formula & space group & system & functional & remark & result & observed \\
\hline
AlIn$_{3}$Sb$_{2}$As$_{2}$ & C2 & at a pressure of 1.5 GPa & HSE06 & without LO-TO splitting & highest zone-center phonon 348 cm⁻¹ & - \\
GaLuRb$_{2}$BrCl$_{5}$ & P1 & - & LDA & - & calculated band gap 3.35 eV & - \\
Ag$_{5}$LiSb$_{2}$O$_{8}$ & P$\bar{4}$ & - & PBEsol & - & calculated band gap 0.00 eV & - \\
Ir$_{3}$Nb & Pm$\bar{3}$m & - & LDA & - & volume 14.4 Å³ per atom & volume = 14.72 Å³/atom (diffraction) \\